Task: estimate the r2SCAN result for MgHfTiZnAl<sub>4</sub> (Pmm2).
Answer: energy relative to the most stable decomposition products 49 meV atom⁻¹ and D(E<sub>F</sub>) 0.29 per eV per atom

Q: What does r2SCAN give for a (21-30)-oriented surface of PtBe<sub>4</sub>Al (P-6m2)?
A: The surface formation energy is 1.72 J/m^2.

Task: estimate the r2SCAN result for CuGa<sub>2</sub>AsSe<sub>2</sub> (I-4m2).
Answer: formation energy from the elements -0.52 eV/atom

Task: estimate the r2SCAN+rVV10 result for AgNbO<sub>3</sub> (Pbcm).
Answer: V/N 12.1 A^3/atom
In experiments on AgNbO3 (Pbcm), the volume is 12.15 Å³/atom (292 K, diffraction).